| Crystal | Space group | Method | Result | lab value |
|---|---|---|---|---|
| orthorhombic intermetallic LaMoFe11 | Imm2 | r²SCAN | ⟨V_Bader⟩(La) 19.6 Å^3; ⟨V_Bader⟩(Mo) 15.9 Å^3; ⟨V_Bader⟩(Fe) 13.2 Å^3 | - |
| monoclinic BaYCuTe3 (barium yttrium copper telluride) | P2_1/m | r²SCAN+rVV10 | mean atomic volume 32.3 A^3/atom | BaYCuTe3 (Cmcm): volume 30.44 Å³/atom (diffraction) |
| tetragonal Cs3PdCl7 (cesium palladium chloride) | P4/mbm | r²SCAN+rVV10 | m_e*[001] 2.0 m₀ | - |
| trigonal Ac3N6P2Sc | P-3m1 | r²SCAN | dE_g/dP -2.5 meV/GPa; calculated change in band gap per unit volumetric strain 0.32 eV; calculated volume deformation potential of the minimum direct band gap 0.72 eV; hydrostatic bulk modulus 130 GPa | - |
| cubic Tl2YPuO6 (thallium yttrium plutonium oxide) | Fm-3m | r²SCAN | m_e* (DOS) 28 m₀; conduction-band effective DOS at room temperature 3.7e+21 cm⁻³; ΔE to next CB (same spin) 0.00 eV; effective mass of holes 0.61 m₀; valence band DOS mass 1.6 m₀; effective density of states for holes at room temperature 5.3e+19 cm⁻³ | - |
| orthorhombic intermetallic NbRuPdPt | Pmmm | r²SCAN | CIELAB lightness 84; CIELAB a* (+ red, − green) 0.00; CIELAB b* (+ yellow, − blue) 2; chroma C* 2 | - |
| monoclinic La2TaMoN5 (lanthanum tantalum molybdenum nitride) | P2_1 | r²SCAN | Ta-site V_zz 30.3 ×10²¹ V/m²; tantalum electric field gradient (EFG) asymmetry parameter 0.31; Ta NQCC (absolute value) 2320 MHz; highest-frequency Ta NQR line 492 MHz; Mo-site V_zz -8.57 ×10²¹ V/m²; molybdenum electric field gradient (EFG) asymmetry parameter 0.65 | - |
| orthorhombic intermetallic LaRh2Al3 | Cmcm | r²SCAN | density ρ 6.39 g cm⁻³ | - |
| rhombohedral GaBr2 (gallium(II) bromide) | R3c | r²SCAN with spin–orbit coupling | energy separation of the spin-split valence bands 0.00 meV; conduction-band spin splitting 1 meV | - |
| triclinic HgFeF6 (mercury iron fluoride) | P-1 | r²SCAN+U | mean combined spin moment of each Fe atom and the polarization it induces 4 μ_B | - |
| triclinic C5H12MnN2O9 | P-1 | r²SCAN+U+rVV10 | formation energy per atom -0.91 eV atom⁻¹ | - |
| tetragonal intermetallic FeNiRh2 | I4/mmm | r²SCAN | minimum iron–rhodium bond distance d_min 2.58 angstrom; minimum nickel–rhodium bond distance d_min 2.58 angstrom | - |
| orthorhombic intermetallic Nb5Ru6Cu | Immm | r²SCAN | optical dielectric constant (real part, 633 nm) 14; imaginary dielectric function ε_2(633 nm) 34 | - |
| monoclinic Fe4B3 (iron boride) | C2/c | r²SCAN | 46 component of the elastic stiffness tensor in Voigt notation 13.4 GPa | - |
| Hf3CN2 | P-3m1 | r²SCAN | reflectance dip wavelength 430 nm; reflectance at the dip minimum 14 % | - |
| trigonal CsKCd2P2 (cesium potassium cadmium phosphide) | P-3m1 | HSE | calculated minimum direct band gap 1.09 eV; calculated E_g^SOC 1.07 eV | - |
| cubic intermetallic Sc2CoGa | Fm-3m | r²SCAN | minimum scandium–cobalt bond distance d_min 2.83 angstrom; minimum scandium–gallium bond distance d_min 2.83 angstrom | - |
| tetragonal intermetallic Mg2HfRh4Ga | P4/mmm | r²SCAN | DOS at E_F with SOC 0.21 per eV per atom | - |
| orthorhombic C11H18N8O3 | Pmn2_1 | r²SCAN+rVV10 | minimum hydrogen–nitrogen bond distance d_min 1.01 angstrom; minimum carbon–hydrogen bond distance d_min 1.09 angstrom; minimum carbon–oxygen bond distance d_min 1.22 angstrom; minimum carbon–nitrogen bond distance d_min 1.34 angstrom; shortest C–C distance 1.51 angstrom | - |
| Zn2Ga2Sn | I4/mmm | r²SCAN | imaginary part of the interband dielectric function at 3 eV 11; imaginary part of the interband dielectric function at 5 eV 2.2 | - |
| triclinic C14H12F3NO4 | P-1 | r²SCAN+rVV10 | minimum carbon–hydrogen bond distance d_min 1.08 angstrom; minimum carbon–oxygen bond distance d_min 1.22 angstrom; minimum carbon–nitrogen bond distance d_min 1.31 angstrom; minimum carbon–fluorine bond distance d_min 1.34 angstrom; shortest C–C distance 1.37 angstrom | - |
| orthorhombic Ba2Cu2LaO7Tl | Pmm2 | r²SCAN+U | Tl 6s PDOS per atom integrated over occupied states 1.0; mean energy of the filled thallium 6s states measured from the valence band edge -5.04 eV; Tl 6p PDOS per atom integrated over occupied states 0.8; mean energy of the filled thallium 6p states measured from the valence band edge -2.18 eV; Ba 5p PDOS per atom integrated over occupied states 5.9; mean energy of the filled barium 5p states measured from the valence band edge -10.54 eV | - |
| hexagonal intermetallic Ni3InSn2 | P6/mmm | r²SCAN | formation energy per atom -0.24 eV atom⁻¹ | - |
| trigonal K3NaOs2O8 (potassium sodium osmium oxide) | P-3m1 | r²SCAN | largest sphere-integrated spin magnetic moment 0.66 μ_B | - |
| K4SrSi3O9 | Ama2 | r²SCAN | dE_g/dP 90.6 meV/GPa; calculated change in band gap per unit volumetric strain -5.89 eV; calculated volume deformation potential of the minimum direct band gap -5.98 eV; hydrostatic bulk modulus 65.0 GPa | - |
| monoclinic Rb3CeU2S6 (rubidium cerium uranium sulfide) | C2/m | r²SCAN+rVV10 | size of the spin moment per cerium atom with spin-orbit interaction included 1.08 μ_B; size of the spin moment per uranium atom with spin-orbit interaction included 2.41 μ_B; net spin magnetisation including spin-orbit coupling 6.76 μB per formula unit | - |
| YAB (yttrium aluminum borate) | R32 | r²SCAN | m_e* (DOS) 7.2 m₀; conduction-band effective DOS at room temperature 4.9e+20 cm⁻³; E_CB2 − E_CB1 0.35 eV; effective mass of holes 40 m₀; valence band DOS mass 23 m₀; effective density of states for holes at room temperature 2.7e+21 cm⁻³ | - |
| monoclinic AgIrF5 (silver iridium fluoride) | C2/c | HSE | calculated minimum direct band gap 1.97 eV | - |
| Cu2PtO5 | C2/c | r²SCAN | DOS at E_F with SOC 0.23 per eV per atom; E_coh with spin-orbit coupling 3.96 eV atom⁻¹ | - |
| triclinic C14H12MnN2O4S | P-1 | HSE | calculated minimum direct band gap 3.03 eV | - |
| cubic intermetallic MgTiRuIr | F-43m | r²SCAN | mean net atomic charge of Mg from Bader analysis 1.60 e; mean net atomic charge of Ti from Bader analysis 1.53 e; mean net atomic charge of Ru from Bader analysis -1.15 e; mean net atomic charge of Ir from Bader analysis -1.98 e | - |
| orthorhombic intermetallic YZrNi10 | Pmmm | r²SCAN | calculated electronic band gap 0.00 eV | - |